Calculated properties

With BLYP, we obtain for BaCoF4 (space group Cmc2_1) a theoretical minimum direct band gap of 0.79 eV.
With r²SCAN+D4, we obtain for antimony selenoiodide (space group Pnma) an E_f of -0.36 eV atom⁻¹. Experiment gives SbSeI (Pnma) a formation enthalpy of -77.31 kJ/mol (powder, 298 K, electromotive force).
Calculations on potassium metasilicate (space group P2_1/c) with SCAN yield an atomic volume of 16.5 Å³ per atom. Measurements on K2SiO3 (P21/c) find a volume of 16.80 Å³/atom (diffraction).
Calculations on perovskite potassium nickel trifluoride (space group Pm-3m) with PBE yield a Ni spin moment of 1.56 μ_B. When it is measured, the ordered moment is 1.9 μB (perovskite, for Ni, neutron diffraction).
Calculations on AlB2-type zirconium diboride (space group P6/mmm) with r²SCAN0 yield a unit-cell parameter a of 3.159 Å and a c lattice constant of 3.530 Å. Experiment gives it a = 3.169, c = 3.531 Å (C32 (AlB2 type)).
Calculations on delafossite copper indium oxide (space group R-3m) with PBE+D3 (remark: without LO-TO splitting) yield a highest-frequency Γ mode without LO–TO splitting of 644 cm-1. Measurements on it find a highest zone-centre phonon of 678 cm⁻¹ (3-layer polytype, powder, Raman).
Calculations on MnO4V2 (space group Fd-3m) with rVV10 yield a bulk modulus of 171 GPa.
With BEEF-vdW, we obtain for α-alumina (space group R-3c) a unit-cell parameter a of 4.813 Å and a c lattice constant of 13.124 Å. When it is measured, a = 4.758, c = 12.991 Å (sapphire, 298 K).